Calculated properties

Calculations on a neutral native tin interstitial in vacancy-ordered double perovskite Cs2SnCl6 (Fm-3m) (supercell size: 36 atoms, reference: pure elements) with r²SCAN+D3(BJ) (remark: doubtful: it includes the strain energy of another functional's geometry) yield an E_form of 1.25 eV.

With PBE, we obtain for the chalcostibite CuSbS2 (100) surface (12.0 Å thick film) an IP of 5.08 eV. Experiment gives CuSbS2 (Pnma) an ionisation energy of 4.98 eV (thermally treated, after in vacuo surface cleaning, residual Na and oxide, XPS).

With PBE, we obtain for the (111) surface of L12 Fe3Pd (Pm-3m) (4.3 Å film) (remark: doubtful: differences from other cells or methods may come from unequal k-meshes, smearings or other settings) a maximum site-projected spin moment of 2.885 Bohr magnetons.

Calculations on a neutral W-on-Ta antisite in Ta2NbWAl12 (Pmmm) (32-atom cell, from the pure elements) with PBEsol yield an E_form of 0.90 eV.

Calculations on the rock-salt ZnO (001) surface (Fm-3m) (19.2 Å thick film) with HSE06@PBE yield a theoretical electronic band gap of 2.59 eV. In the lab, bulk ZnO (phase not stated) shows a band gap of 3.4 eV (bulk, experimental value).

With PBE, we obtain for Pt3Al (I4/mcm) (remark: doubtful: it includes the strain energy of another functional's geometry) a formation energy per atom of -0.68 eV/atom. When Pt3Al (P4/mbm) is measured, the formation enthalpy is -280 kJ/mol (quoted from the de Boer 1988 and Pretorius 1991 compilations).

With LDA, we obtain for the ordered Ga0.8Al0.2P0.4As0.6 (11-20) surface (R3m) (5.9 Å thick film) a theoretical electronic band gap of 0.18 eV.

Calculations on an ultrathin sheet of 3R-GaSe (layer count 3) with optB88-vdW yield a conduction band minimum below the vacuum level of 4.33 eV. When GaSe (phase not stated) is measured, the electron affinity is 3.35 eV.

With PET-OMat-S (machine-learned potential), we obtain for Ca2WMoO8 (I-4) a Hill shear modulus of 27.93 GPa, a polycrystalline Young's modulus (Hill) of 74.37 GPa, a stiffness matrix element C11 of 126.3 GPa, a stiffness matrix element C12 of 61.86 GPa, a stiffness matrix element C13 of 44.34 GPa and a stiffness matrix element C33 of 112.5 GPa.

With r2SCAN, we obtain for B2 MnPd (Pm-3m) a density of states within about 0.4 eV of the Fermi energy of 0.476 states/eV per atom and a maximum site-projected spin moment of 4.180 Bohr magnetons. As measured, MnPd (CuAuI type, P4/mmm) has an ordered moment of 4.4 μB (for Mn, 298 K, neutron diffraction).

With PBE, we obtain for an ultrathin sheet of PtSSe (P21/m) (1 monolayer) (remark: doubtful: it includes the strain energy of another functional's geometry) a formation energy per atom of -0.39 eV/atom.

With PBE, we obtain for Nb2W3 (Fmmm) a density of states within about 0.4 eV of the Fermi energy of 0.556 states/eV per atom.

Calculations on the ferroelectric orthorhombic HfO2 (100) surface (7.8 Å thick film) with HSE06@PBE (remark: doubtful: a label or description may not fit the structure that was computed) yield an IP of 8.45 eV.

Calculations on ordered Si0.5Ge0.25Sn0.25 (Pmm2) with PBE yield a theoretical gap between the highest occupied and lowest unoccupied levels of 0.030 eV.

With PBE, we obtain for the W5Mo2 (100) surface (Fmmm) (7.9 Å thick film) a surface energy γ of 3.78 J m-2.

Calculations on the (010) surface of TiMo (Cmmm) (11.7 Å film) with r2SCAN yield an electron work function of 4.67 eV.

Calculations on AgCrTe2 (P-3m1) with HSE06 yield a theoretical electronic band gap of 0.00 eV.

Calculations on an ultrathin sheet of BiScSTe2 (R3m) (1 monolayer) with PBE+D3(BJ) yield a nearest-neighbor distance averaged over all atoms of 2.875 Å, a thickness d from the bottommost to the topmost atom of 6.841 Å and an a of 4.058 Å.

With r2SCAN, we obtain for TaPbSe2 (P-6m2) an a of 3.467 Å and a unit-cell edge length c of 9.409 Å. In experiments on it, a = 3.45, c = 9.35 Å (alpha phase, hexagonal, X-ray diffraction).

With r2SCAN, we obtain for AgCu5Sn2 (Pmm2) a formation energy per atom of 0.06 eV/atom.

Calculations on a (10-10) slab of CuNiTe2 (≈7 Å thick, Te → S substitution at the outermost Te sites) with PBEsol yield a density of states within about 0.2 eV of the Fermi energy of 0.745 states/eV per atom.

With non-SCC DFTB (tight binding), we obtain for the β-Si3N4 (0001) surface (P63/m) (7.3 Å thick film) a surface energy γ of 1.63 J m-2. As measured, Si3N4 (phase not stated) has a mean surface energy of 1.8 J/m² (clean powder).

Calculations on Ge substituting for Si (next to 4 Ni and 5 Pd) in PdNiSi (Cm) (1 in 9) with PBEsol yield an a of 6.368 Å, a b of 11.34 Å, a unit-cell edge length c of 3.139 Å, a doped-site bond distance d_avg, averaged over the 9 nearest neighbours of 2.453 Å and a volume change per atom of 0.650 %.

Calculations on the ordered In0.2Ga0.8P (11-20) surface (R3m) (7.8 Å thick film) with PBEsol yield a nearest-neighbor distance averaged over all atoms of 2.350 Å, a slab thickness between the outermost nuclei of 6.845 Å and a shortest nearest-neighbor distance of 2.319 Å.

Calculations on ordered AgBr0.75Cl0.25 (Pm-3m) with r2SCAN yield a highest Γ-point phonon frequency of the simulation cell of 140.9 cm⁻¹ and an alloy formation enthalpy from the Fm-3m parent compounds AgCl and AgBr of 4.554 meV/atom.

Calculations on neutral antisite tellurium on the selenium sublattice in Zn3SeTe2 (I-4m2) (supercell size: 30 atoms, reference: pure elements) with r²SCAN+rVV10 yield an E_form of 0.51 eV.

Calculations on an ultrathin sheet of IrAsI (P3m1) (layer count 2) with PBE+D3(BJ) (remark: doubtful) yield a thickness d from the bottommost to the topmost atom of 8.280 Å.

Calculations on ordered Sc0.5Ga0.5N (P3m1) with PBE yield a volume of 13.2 Å^3/atom.

Calculations on the orthorhombic LaScO3 (100) surface (8.6 Å thick film) with r²SCAN+D3(BJ) yield an IP of 5.92 eV.

With PBEsol, we obtain for a (11-20) slab of CaAlSi (~10 Å thick, indexed on the ordered crystal's axes, outermost Ca replaced by Sr) a density of states within about 0.2 eV of the Fermi energy of 0.437 states/eV per atom.

With PBEsol, we obtain for a neutral Sn-on-Cd antisite in CdSnO3 (R32) (30-atom cell, from the pure elements) an E_form of 0.38 eV.

Calculations on an ultrathin sheet of MoSTe (Cm) (1 monolayer) with HSE06@PBE yield an IP of 5.21 eV.